Simulation summary

Task: estimate the SOGGA result for FePt2B [Pnma].
Answer: magnetic moment 0.70 Bohr magnetons per atom

Q: What does DFT-PBEsol give for MgTiAg4 [Cmmm] (-0.75% uniaxial strain along [100])?
A: The volume is 16.6 Å³/atom.

Task: estimate the SevenNet-0 (machine-learned potential) result for Mo8Pd [I4/mmm].
Answer: volume 15.8 Å³/atom

Q: What does HSE12 give for Ti5Pt3Ni2Ge5 [C2] (at 10 GPa)?
A: The calculated bandgap energy is 1.22 eV.

Task: estimate the hybrid DFT (HSE06) result for rock-salt CaO [Fm-3m] (-1.2% biaxial strain in the (110) plane).
Answer: volume 13.6 Å³/atom
Experiment gives unstrained CaO (Fm-3m) a volume of 13.91 Å³/atom (diffraction).

Q: What does SevenNet-l3i5+D3(BJ) (machine-learned potential) give for UO2H2 [R-3m]?
A: The formation energy per atom is -1.29 eV atom⁻¹.

Q: What does G0W0+BSE give for CO2 [P4_2/mnm]?
A: The binding energy E_b of the lowest-energy direct exciton is 4.904 eV and the refractive index at 589 nm including excitonic effects is 1.479.
Measurements on CO2 (solid, Pa-3) find a refractive index of 1.41 (at 589 nm).

Task: estimate the SevenNet-0+D3(BJ) (machine-learned potential) result for Be2CuScTe4 [Ama2].
Answer: G_VRH 9.90 GPa, modulus of elasticity (Hill average) 27.79 GPa, maximum zone-centre phonon frequency ω_max of the modelled cell 415.0 1/cm, total energy with respect to the I-42m-ordered phase 1.972 meV/atom, isotropic Poisson ratio (VRH) 0.403 and v_L (polycrystal) 3.431 km/s

Task: estimate the MACE-MPA-0 (machine-learned potential) result for Ti3Ni5 [Cmmm] (remark: doubtful: it relaxed to a cell whose proportions differ from the given one's by over 8%).
Answer: wavenumber of the lowest-lying optical phonon at the Brillouin zone centre (negative if imaginary) 63.49 1/cm

Task: estimate the DFT-PBEsol result for Sc3GaAl3N7 [R3m] (+2% uniaxial strain along [1-100]).
Answer: hole eff. mass (directional harmonic avg.) 0.602 m_0, strain energy 4.275 meV/atom and σ (uniaxial, tension positive) 7.036 GPa

Q: What does DFT (LDA) give for TaMoNiGa5 [Pmm2] (remark: doubtful: it includes the strain energy of another functional's geometry)?
A: The formation energy per atom is -0.24 eV atom⁻¹.

Q: What does vdW-DF2 give for ordered PbMg0.5Zn0.5Se2 [Pmmm]?
A: The formation energy per atom is -0.62 eV atom⁻¹.

Task: estimate the DFT (r2SCAN) result for monoclinic FeNbO4 [P2/c] (remark: doubtful).
Answer: conduction-band effective mass 3.69 m_0

Task: estimate the MACE-MPA-0 (machine-learned potential) result for W6PtRh [P4/mmm].
Answer: single-crystal elastic constant C44 92.38 GPa, isotropic Poisson ratio (VRH) 0.384, v_L (polycrystal) 4.500 km/s, isotropic aggregate V_S 1.950 km/s and elastic-constant Debye temperature T_D 262.4 K

Q: What does DFT (r2SCAN) give for Sr2NiO4 [I4/mmm] (spins ferromagnetic) (remark: doubtful: the run may have ended in a false, metastable or unconverged electronic or spin state)?
A: The magnetic moment is 0.00 Bohr magnetons per atom.

Task: estimate the DFT (r2SCAN) result for LaCoO3 [Imma].
Answer: magnetic moment 0.40 Bohr magnetons per atom
When LaCoO3 (phase not stated) is measured, the saturation moment per atom is 0.14 μB (film, 10 K, epitaxially strained on LSAT(111)).

Task: estimate the Stillinger-Weber (force field) result for ordered Hg0.25Zn0.75S0.75Se0.25 [P3m1] (remark: without LO-TO splitting).
Answer: ω_max(Γ) 457 1/cm

Q: What does hybrid DFT (HSE06) give for Zr2Au2C [R-3m]?
A: The volume is 17.4 Å³/atom.

Task: estimate the MACE-MPA-0 (machine-learned potential) result for CaPt2GaPb [P4/nmm].
Answer: single-crystal elastic constant C44 4.71 GPa, isotropic Poisson ratio (VRH) 0.453, v_L (polycrystal) 2.692 km/s, isotropic aggregate V_S 0.790 km/s and elastic-constant Debye temperature T_D 96.11 K

Task: estimate the DFT-PBEsol result for FePdB2 [Imma] (no spin).
Answer: calculated bandgap energy 0.00 eV

Task: estimate the DFT-PBEsol result for CoPt2PdSi4 [Pm].
Answer: formation energy per atom -0.71 eV atom⁻¹

Q: What does PBEsol+DMFT give for AsRhF6 [R-3]?
A: The calculated bandgap energy is 2.87 eV.

Task: estimate the DFT (LDA) result for AgOF [C2/m] (remark: doubtful: it includes the strain energy of another functional's geometry).
Answer: formation energy per atom -0.70 eV atom⁻¹

Task: estimate the DFT-PBEsol result for UAu2 [P6/mmm] (remark: not the ground state).
Answer: wavenumber of the lowest-lying optical phonon at the Brillouin zone centre (negative if imaginary) 68.05 1/cm

Task: estimate the DFT-PBEsol result for Cs2SCl2Br4 [I4/mmm].
Answer: formation energy per atom -1.08 eV atom⁻¹

Q: What does HSE06+D3 give for GeS2 [P4_2/nmc] (+1% uniaxial strain along [001])?
A: The calculated E_g (direct) is 2.654 eV.

Q: What does GW (G₀W₀@HSE06) give for Na2HgSnCl6 [R3]?
A: The calculated bandgap energy is 3.51 eV.

Q: What does hybrid DFT (HSE06) give for CaAgGa3 [I-4m2]?
A: The calculated bandgap energy is 0.00 eV.

Q: What does DFT (r2SCAN) give for B2Al5As4Sb3 [R3m]?
A: The formation energy per atom is -0.11 eV atom⁻¹.

Q: What does HLE17 give for CaNiO3 [P6_3mc] (remark: doubtful)?
A: The conduction-band effective mass is 3.18 m_0.

Q: What does AM05 give for pyrochlore Lu2V2O7 (at 4 GPa)?
A: The magnetic moment is 0.18 Bohr magnetons per atom.
When Lu2V2O7 (Fd-3m) is measured, the net moment is 0.176 μB/atom (at 5 K, by magnetisation measurements, on a polycrystal).

Task: estimate the GFN1-xTB (tight binding) result for ordered Sn0.3Ge0.7 [I-4m2].
Answer: volume 26.8 Å³/atom